DFT results

PBE+D3(BJ) run on SnSiS₂Se₂ [Pm], 2D form, 2L finished: cleavage energy Ecl = 0.4 J/m^2
PET-OMat-S (machine-learned potential) run on Zr2Fe [I4/mcm], neutral Fe vacancy, 24-atom cell, Fe-rich finished: formation energy E_f = 1.6 eV
DFT-PBE run on wolframite TaInO₄, neutral O-site vacancy (V_{O}) (next to 1 Ta), 24-atom supercell finished: maximum displacement of a host atom from its unrelaxed position = 0.611 Å
PET-OMat-S (machine-learned potential) run on chalcopyrite InAgSe₂ finished: volume = 29 Å3/atom [experimental value: volume 27.27 Å³/atom (diffraction)]
PET-OMat-S (machine-learned potential) run on AlWN₂ [P3m1] finished: lowest zone-center optical phonon frequency (negative if imaginary) = 171.3 cm⁻¹
DFT-PBEsol run on LiCaAlF6 [P312], (11-20) surface, 5.0 Å film finished: mean nearest-neighbour distance = 1.796 Å, vertical distance between the film's topmost and bottommost nuclei = 4.519 Å, minimum atomic pair distance r_min = 1.735 Å
HSE03 run on ScYN₂ (1 1 0) surface [P4/mmm], t_film = 4.7 Å finished: calculated min. direct gap = 1.244 eV
DFT-PBE run on Sr3P4 [Cc], Si substituting for P (8-fold site), 1 in 16 (remark: doubtful: it includes the strain energy of another functional's geometry) finished: substitutional energy = 1.2 eV
DFT-r2SCAN run on B20 SnRh (0 0 1) surface, t_film = 10.3 Å finished: density of states N(E) averaged over approximately EF ± 0.2 eV = 0.495 states/eV per atom
PET-MAD-S 1.6 (machine-learned potential) run on PdTa₂S₆ [C2/m], 2D form, 1 monolayer (remark: doubtful: it includes the strain energy of another functional's geometry) finished: formation enthalpy = -1.0 eV per atom
r²SCAN+rVV10 run on SnCSi (112̄0) surface [P3m1], t_film = 3.6 Å finished: calculated Eg = 1.3 eV
optB88-vdW run on ZrHfS₄ [C2/m], 2D form, 1 monolayer finished: orientationally averaged effective hole mass (harmonic average) = 0.257 m₀
WC run on ThCr2Si2-type Co₂SrP₂ (1 0 1) surface, t_film = 7.1 Å (remark: doubtful: it includes the strain energy of another functional's geometry) finished: γ_surf = 1.4 J/m^2
GLLB-SC run on ZnHgS₂ [R3m], neutral S-site vacancy (V_{S}) (next to 4 Zn), 32-atom supercell finished: calculated maximum gap around the Fermi energy = 1.342 eV, calculated ε(lowest unoccupied) − ε(highest occupied) = 1.342 eV
rev-vdW-DF2 run on WNbTe₄ [P6̄m2], neutral W-on-Te antisite (W_{Te}) (next to 3 W), 24-atom supercell finished: average nearest-neighbor outward relaxation at the defect site = -0.280 Å, maximum displacement of a host atom from its unrelaxed position = 0.285 Å
vdW-DF-cx run on Al₅ScN₆ (0 1 0) surface [C2/m], t_film = 8.8 Å finished: calculated min. direct gap = 0.795 eV
DFT-PBEsol run on Ba4Bi3 [I-43d] (remark: doubtful) finished: density of states N(E) averaged over approximately EF ± 0.4 eV = 0.610 states/eV per atom
revPBE run on NbTaTiN₃ [Pmm2], neutral Ta-site vacancy (V_{Ta}), 24-atom supercell finished: density of states N(E) averaged over approximately EF ± 0.4 eV = 0.338 states/eV per atom
DFT-PBEsol run on Nb₂Hf₃C₂N₃ [Imm2] finished: density of states N(E) averaged over approximately EF ± 0.4 eV = 0.358 states/eV per atom
DFT-PBEsol run on Al₂Ti (1 0 0) surface [Cmmm], t_film = 11.8 Å finished: density of states N(E) averaged over approximately EF ± 0.2 eV = 0.647 states/eV per atom
DFT-PBEsol run on Zn₄MgO₅ [Cm] finished: volume = 12 Å3/atom
DFT-r2SCAN run on Al₂Ru₄NbTi [R3̄m], Ge replacing Al (Ge_{Al}), 1 in every 8 substituted finished: substitutional energy = 0.3 eV
PBE+D3(BJ) run on Zn₆CdMgO₈ [Cm], N replacing O (N_{O}) (site 2 of 6), 1 in every 16 substituted (remark: doubtful: it includes the strain energy of another functional's geometry) finished: substitutional energy = 4.7 eV
PBE+D3(BJ) run on In₃Te₄ [R3̄m] finished: cell parameter a = 4.285 Å, c lattice constant = 39.90 Å, crystal density = 6.711 g cm⁻³, mean nearest-neighbour distance = 2.950 Å, mean spacing of neighbouring layers = 13.30 Å [experimental value: a = 4.27, c = 40.9 Å (hR7)]
DFT-PBE run on Al₄CdZnO₈ [F4̄3m] finished: cell parameter a = 8.337 Å
MACE-MPA-0 (machine-learned potential) run on HfZrTiGeO8 [Pmmm] finished: B0 = 201 GPa
DFT-PBE run on PbSiGe₂ [P3m1], neutral Ge-site vacancy (V_{Ge}) (next to 1 Pb and 3 Si), 32-atom supercell finished: density of states N(E) averaged over approximately EF ± 0.4 eV = 0.311 states/eV per atom
HSE06+D3(BJ) run on AlGaPSb (112̄0) surface [P3m1], t_film = 4.1 Å finished: calculated Eg = 2.3 eV
DFT (LDA) run on MoW₂Si₆ (0 0 1) surface [C222], t_film = 6.6 Å finished: vacuum work function = 4.5 eV
DFT-HSE06 run on ReSTe [F4̄3m] finished: calculated Eg = 0.6 eV
MEAM (force field) run on Cu₃Pt (0 1 0) surface [C2/m], t_film = 8.1 Å finished: γ_surf = 1.7 J/m^2
DFT-PBEsol run on MgCd₂SeTe₂ (112̄0) surface [P3m1], t_film = 6.8 Å finished: ionisation energy = 5.6 eV